DFT results

Ru2Ir3Zn (P4/mmm) was studied in TASK, where its near-Fermi-level density of states (DOS, window half-width ≈ 0.2 eV) equals 0.660 states/eV per atom.
Within r2SCAN, As substituting for Ge (site 3 of 3) in Sr4SiGe3 (Pmm2) (1 in 12) is found to have an a-axis lattice constant of 4.161 Å, a lattice parameter b of 4.809 Å, a lattice parameter c of 11.39 Å, a mean dopant-site bond length (CN = 2) of 2.720 Å and an atomic volume change ΔΩ/Ω0 of -0.051 %.
Measurements on SrTiO3 (perovskite, Pm-3m) find an electron affinity of 4.1 eV (single crystal). The (11-20) surface of SrTiO3 (R-3) (8.0 Å film) was studied in rev-vdW-DF2, where its electron affinity χ equals 2.38 eV.
A neutral vacant Ta site (6-fold site) in Ta5MoN6 (P31m) (36-atom cell, from the pure elements) was studied in r2SCAN+SOC (remark: doubtful: it includes the strain energy of another functional's geometry), where its E_form equals 1.91 eV.
Within r2SCAN, the (100) facet of Ba3LaO4 (I4/mmm) (8.0 Å film) is found to have a calculated energy band gap of 0.00 eV.
Within LDA, IrAu2Zn5 (C2/m) is found to have a near-Fermi-level density of states (DOS, window half-width ≈ 0.4 eV) of 0.285 states/eV per atom.
Nb incorporated on the Co sublattice (6-fold site) in Hf4Co7Ge6 (Im-3m) (1 in 14) was studied in HSEsol, where its near-Fermi-level density of states (DOS, window half-width ≈ 0.4 eV) equals 0.290 states/eV per atom.
The (10-10) facet of Zr6CuAs2 (P-62m) (12.8 Å film) was studied in PBEsol, where its surface energy per unit area equals 1.82 J/m².